Calculations on a monoclinic ordered NiGe0.5Si0.5(010) slab in P21/m, no. 11 (10.1 Å slab) with GGA-PBE yield a density of states within about 0.2 eV of the Fermi energy of 0.393 states/eV per atom. With GGA-PBEsol, we obtain for a 2D sheet of 1T-PtSe2 (layer count 4) (remark: doubtful) a density of states within about 0.2 eV of the Fermi energy of 0.201 states/eV per atom. With GGA-PBEsol, we obtain for a tetragonal TaRuNiAl(110) slab in P4mm, no. 99 (8.6 Å slab) a density of states within about 0.2 eV of the Fermi energy of 0.756 states/eV per atom. With GGA-PBEsol, we obtain for an orthorhombic Ni2InSb(100) slab in Pmn21, no. 31 (3.8 Å slab) a density of states within about 0.2 eV of the Fermi energy of 0.761 states/eV per atom. Calculations on an orthorhombic ordered Hf0.5Ti0.5Si2(010) slab in Amm2, no. 38 (3.6 Å slab) with GGA-PBE yield a density of states within about 0.2 eV of the Fermi energy of 1.127 states/eV per atom. With r2SCAN+SOC, we obtain for a (10-10)-cut slab of CaLi2 (~11 Å thick, outermost Ca replaced by Ba) a density of states within about 0.2 eV of the Fermi energy of 0.740 states/eV per atom. With LDA, we obtain for a cubic ZrC(001) slab (4.7 Å slab) a density of states within about 0.2 eV of the Fermi energy of 0.107 states/eV per atom. Calculations on the (001) surface of PdSi in Pmmn (10.0 Å film) with vdW-DF yield a density of states within about 0.2 eV of the Fermi energy of 0.202 states/eV per atom. Calculations on a (100)-cut slab of CaN2 (~9 Å thick, outermost Ca replaced by Ba) with PBE+D3 yield a density of states within about 0.2 eV of the Fermi energy of 0.622 states/eV per atom. With r2SCAN+rVV10, we obtain for a tetragonal LaFeSi(100) slab in P4/nmm, no. 129 (6.1 Å slab) a density of states within about 0.2 eV of the Fermi energy of 0.530 states/eV per atom, a degree of spin polarisation around E_F of -18.27 % and a maximum local spin moment of 2.007 μ_B. Calculations on the (101) surface of CuO in P42/mmc (7.6 Å film) with GGA-PBEsol yield a density of states within about 0.2 eV of the Fermi energy of 0.689 states/eV per atom. With r2SCAN+D3(BJ), we obtain for monoclinic NbW2S6 in Cm, no. 8 a density of states within about 0.2 eV of the Fermi energy of 0.302 states/eV per atom. With LDA, we obtain for a tetragonal LiSc2Ga2(100) slab in P4/mbm, no. 127 (13.7 Å slab) a density of states within about 0.2 eV of the Fermi energy of 1.019 states/eV per atom. Calculations on the (100) surface of PdNiSi2 in Pmn21 (6.8 Å film) with GGA-PBE yield a density of states within about 0.2 eV of the Fermi energy of 0.401 states/eV per atom. Calculations on an orthorhombic Sc2Pt3Si2(010) slab in Pbam, no. 55 (13.0 Å slab) with optB88-vdW yield a density of states within about 0.2 eV of the Fermi energy of 0.416 states/eV per atom. Calculations on a sheet of TiS2 in P-3m1 (5 layers) with LDA yield a density of states within about 0.2 eV of the Fermi energy of 0.200 states/eV per atom. With GGA-PBE, we obtain for a bcc Fe(001) slab (8.5 Å slab) (remark: doubtful) a density of states within about 0.2 eV of the Fermi energy of 1.171 states/eV per atom. Calculations on tetragonal BaCr2As2 in I4/mmm, no. 139 with GGA-PBEsol (remark: not the ground state) yield a density of states within about 0.2 eV of the Fermi energy of 0.753 states/eV per atom, a degree of spin polarisation around E_F of -24.80 % and a maximum local spin moment of 2.152 μ_B. When BaCr2As2 (I4/mmm) is measured, the ordered moment is 1.88 μB (ThCr2Si2 type tetragonal, for Cr, 2 K, powder neutron diffraction). With LDA, we obtain for a monoclinic Hf4ZnSn(010) slab in C2/m, no. 12 (7.3 Å slab) a density of states within about 0.2 eV of the Fermi energy of 0.919 states/eV per atom. With LDA, we obtain for a tetragonal BaCuNiAs2(100) slab in I-4m2, no. 119 (6.3 Å slab) a density of states within about 0.2 eV of the Fermi energy of 0.842 states/eV per atom. Calculations on the (101) surface of ThCr2Si2-type BaRh2As2 in I4/mmm (11.5 Å film) with GGA-PBEsol yield a density of states within about 0.2 eV of the Fermi energy of 0.519 states/eV per atom. Calculations on the (110) surface of Ti4AgCu in P4/mmm (6.2 Å film) with GGA-PBEsol yield a density of states within about 0.2 eV of the Fermi energy of 1.765 states/eV per atom. Calculations on a hexagonal VBC(11-20) slab in P-6m2, no. 187 (6.9 Å slab) with LDA yield a density of states within about 0.2 eV of the Fermi energy of 0.622 states/eV per atom. Calculations on orthorhombic TiCoCu2 in Pmmm, no. 47 with GGA-PBEsol yield a density of states within about 0.2 eV of the Fermi energy of 0.639 states/eV per atom, an average v_F of 3.095 10⁵ m/s, a degree of spin polarisation around E_F of -21.24 % and a maximum local spin moment of 0.579 μ_B.